ReWSe₂Te₂ (P3m1) by rev-vdW-DF2 -> formation energy -0.08 eV/atom
zinc-blende lithium bromide by PBEsol (remark: doubtful) -> longitudinal speed of sound in a polycrystal 3.139 km/s; vs expt.: LiBr (rock salt, Fm-3m): longitudinal speed of sound 3.624 km/s (295 K, Hill average of single-crystal elastic constants, ultrasonic pulse)
LiGeH₃O₃ (Pna2₁) by r²SCAN+D3(BJ) (remark: doubtful: it includes the strain energy of another functional's geometry) -> formation energy -1.16 eV/atom
TaScSn₂O₆ (Fm3̄m), external pressure of 5 GPa by LAK -> volume 13.4 Å³/atom
FeMnOS (Pm) by PBE -> lattice constant a 5.753 Å, lattice constant b 3.272 Å, lattice constant c 6.083 Å, density 4.618 g/cm³, mean distance to the nearest neighbour 2.020 Å, β of the conventional cell 93.95 °
HgS (P3121), at 2 GPa by PBEsol -> volume 20.0 Å³/atom; vs expt.: HgS (P3221) at ambient pressure: volume 23.55 Å³/atom (diffraction)
TiNb5C3N3 (Cm), -1.6% biaxial strain in the (010) plane by PBE -> density of states within about 0.4 eV of the Fermi level 0.386 states/eV per atom, energy relative to the unstrained cell 10.55 meV/atom, mean in-plane stress, positive in tension -9.795 GPa
GaInAsSb (Cm) by WC (remark: doubtful: it includes the strain energy of another functional's geometry) -> formation energy -0.15 eV/atom
β-potassium bismuth sulfide by LDA -> formation energy -0.92 eV/atom
yttrium monoselenide (YSe) (Fm3̄m), with the lattice vectors of YS by PBEsol -> mean distance to the nearest neighbour 2.730 Å, mean distance from the Se site to its 6 nearest neighbours 2.730 Å
Ni₂Ru₃ (P3̄m1) by PBE -> volume 13.8 Å³/atom
lithium niobate-type FeTiO₃ by PBEsol (remark: doubtful: it includes the strain energy of another functional's geometry) -> formation energy -2.25 eV/atom; vs expt.: FeTiO3 (ilmenite, R-3): formation enthalpy -1233.3 kJ/mol (298 K)
Ga₄NPAs₂ (R3m) by PBE+D3 -> calculated band gap 0.00 eV
Ni (Fm-3m), +0.75% biaxial strain in the (001) plane by PBEsol -> net magnetic moment 0.67 μB/atom; vs expt.: unstrained Ni (fcc, Fm-3m): saturation moment per atom 0.615 μB (ground state)
Au₃La₂Sb (Pmm2), (001) plane strained biaxially by +0.5% by PBEsol -> calculated band gap 0.00 eV
Cs2SnI6 (Fm-3m) by LDA -> volume 40.1 Å³/atom; vs expt.: volume 43.67 Å³/atom (293 K, diffraction)